Computed values

formula; symmetry; system; functional; remark; volume per atom [Å³/atom]; lab value
Zr2TiPdSi4 (zirconium titanium palladium silicide); Pm; biaxial ε∥ = -2.4%, (010) plane; PET-OMAD-S (machine-learned potential); -; 16; -
rutile GeO2; P42/mnm; -1.2% uniaxial strain along [001]; PBEsol; -; 9; unstrained GeO2 (P42/mnm): volume = 9.22 Å³/atom (diffraction)
Lu3Cr13B2; P6/mmm; -; PBE; -; 14; -
BaSrTi2O6 (barium strontium titanium oxide); R3m; biaxial ε∥ = -1.6%, (0001) plane; rigid-ion Morse (force field); doubtful; 12; -
WMoO6 (tungsten molybdenum oxide); P2_1; -; PET-MAD-S 1.6 (machine-learned potential); doubtful: this method may have relaxed the cell to another structure than the given one; 14; -
ScIn4AlN6 (scandium indium aluminum nitride); Cm; uniaxial strain ε = +1% along [100]; PBE; -; 15; -
CuO (copper oxide); Cmce; -; rev-vdW-DF2; -; 10; CuO (C2/c): volume = 10.11 Å³/atom (diffraction)
HfWO5 (hafnium tungsten oxide); Pmn2_1; biaxial ε∥ = +0.5%, (010) plane; LDA; -; 14; -